First-principles data

When L10 ZnPt (P4/mmm) is calculated with DFT-PBEsol, the density of states within about 0.4 eV of the Fermi level is 0.219 states/eV per atom and the highest zone-centre vibration of the computed cell is 205.9 cm⁻¹.
When In2Ni (No. 225) is calculated with SCAN+rVV10 (remark: doubtful), the density of states within about 0.4 eV of the Fermi level is 0.392 states/eV per atom.
We ran DFT (LDA) on AgAuTeY2 (No. 38) (remark: doubtful: it includes the strain energy of another functional's geometry) and found that its energy of mixing from Y2Ag2Te and Y2Au2Te in the P-6m2 structure is -6.506 meV/atom.
We ran HISS on ordered In0.6Al0.4P (No. 119) and found that its calculated smallest direct gap is 2.381 eV. When In0.6Al0.4P (alloy, P63mc) is measured, the band gap is 2.23 eV (nanostructure, 300 K, photoluminescence).
We ran DFT-r2SCAN on Ba4MgTe5 (No. 166) and found that its density is 5.015 g/cm³, its mean distance to the nearest neighbour is 3.396 Å, its lattice constant a is 4.833 Å, its lattice constant c is 59.50 Å and its mean distance from the Te site to its 6 nearest neighbours is 3.429 Å.
We ran DFT-PBEsol on Ag2GaInTi2 (No. 187) and found that its bulk modulus is 118 GPa.
When In3Li (No. 221) is calculated with DFT-PBEsol (remark: doubtful: two programs disagree under PBEsol), the resistivity at 300 K is 9 μΩ cm.
We ran revTPSS on MnRh2Sc (No. 123) and found that its calculated band gap is 0.0 eV.